orthorhombic ScHf2CN2 (space group Pmma, #51); r2SCAN; formation energy per atom: -1.80 eV/atom
B96CO15 (space group R3m); r2SCAN; formation energy per atom: -0.70 eV/atom
triclinic Gd16Si7O36(AsO4) (space group P1, #1); r2SCAN; formation energy per atom: -3.46 eV/atom
cubic Pt3Al; r2SCAN; formation energy per atom: -0.72 eV/atom [experimental value: Pt3Al (P4/mbm): formation enthalpy = -280 kJ/mol (quoted from the de Boer 1988 and Pretorius 1991 compilations)]
tetragonal intermetallic Ba7Cu2Bi (space group P4bm, #100); r²SCAN+rVV10; formation energy per atom: -0.23 eV/atom
trigonal Sr2ThAs2Se (space group P-3m1, #164); r2SCAN; formation energy per atom: -1.87 eV/atom
orthorhombic ThHf2O6 (thorium hafnium oxide) (space group Pnma, #62); HSE06; formation energy per atom: -3.72 eV/atom
NaGe30MoTe32 (space group R3m); r²SCAN+rVV10; formation energy per atom: -0.05 eV/atom
trigonal Ca2CuAl2Si3 (calcium copper aluminum silicide) (space group P3m1, #156); r2SCAN; formation energy per atom: -0.37 eV/atom
monoclinic Zr2GeSiSe2 (space group P21/m, #11); r2SCAN; formation energy per atom: -1.19 eV/atom
PbNb2O6 (space group C2/c); r2SCAN; formation energy per atom: -2.62 eV/atom
monoclinic La4Pd2ThTe8 (lanthanum palladium thorium telluride) (space group Pm, #6); r²SCAN+rVV10; formation energy per atom: -1.52 eV/atom
orthorhombic NaLi2Ba3Lu2YO9 (space group C2221, #20); r²SCAN+rVV10; formation energy per atom: -3.02 eV/atom
monoclinic Cs20Li2Cu8TiNb8MoTe40 (space group C2, #5); r2SCAN; formation energy per atom: -0.86 eV/atom
tetragonal intermetallic Y2Sc3RuSn2 (space group P4/mmm, #123); r2SCAN; formation energy per atom: -0.76 eV/atom
tetragonal Fe2MoO6 (iron molybdenum oxide) (space group P42/mnm, #136); r²SCAN+U; formation energy per atom: -1.75 eV/atom
rhombohedral Ba3In2O6 (barium indium oxide) (space group R-3c, #167); r2SCAN; formation energy per atom: -2.43 eV/atom
tetragonal Ba2TaVO6 (barium tantalum vanadium oxide) (space group I4/mmm, #139); PBE0; formation energy per atom: -3.10 eV/atom
rhombohedral intermetallic Mg24Pt16Zn9 (space group R3m, #160); r2SCAN; formation energy per atom: -0.68 eV/atom
Cs2Ca2(SO4)3 (space group P213); r2SCAN; formation energy per atom: -2.27 eV/atom
In3AsSe6 (space group P-1), no spin; r²SCAN+rVV10; formation energy per atom: -0.52 eV/atom
tetragonal YBi2CuO4Cl2 (space group I-4m2, #119); HSE06; formation energy per atom: -1.78 eV/atom
triclinic Li3MgTaO5 (lithium magnesium tantalum oxide) (space group P-1, #2); PBEsol; formation energy per atom: -2.60 eV/atom
triclinic Ca2Cu6Pt7AuO24 (space group P-1, #2); r²SCAN+U; formation energy per atom: -0.96 eV/atom
trigonal SrY4Si3O13 (space group P-3, #147); r2SCAN; formation energy per atom: -3.57 eV/atom
tetragonal intermetallic HfPt6Ag (space group P4/mmm, #123); r2SCAN; formation energy per atom: -0.60 eV/atom
triclinic KNa3Pt4As4S8 (space group P1, #1); rev-vdW-DF2; formation energy per atom: -0.67 eV/atom
tetragonal Ru4Zn2Si3 (ruthenium zinc silicide) (space group I4/mmm, #139); r2SCAN; formation energy per atom: -0.50 eV/atom
orthorhombic CsAgSiTe3 (space group Cmcm, #63); r²SCAN+rVV10; formation energy per atom: -0.45 eV/atom
Li2CdSiSe4 (space group I-4); r2SCAN; formation energy per atom: -0.97 eV/atom
monoclinic LiBaLaWO6 (space group P21, #4); HSE06; formation energy per atom: -2.81 eV/atom
Hg2Cd3Se3S2 (space group C222); r²SCAN+rVV10; formation energy per atom: -0.53 eV/atom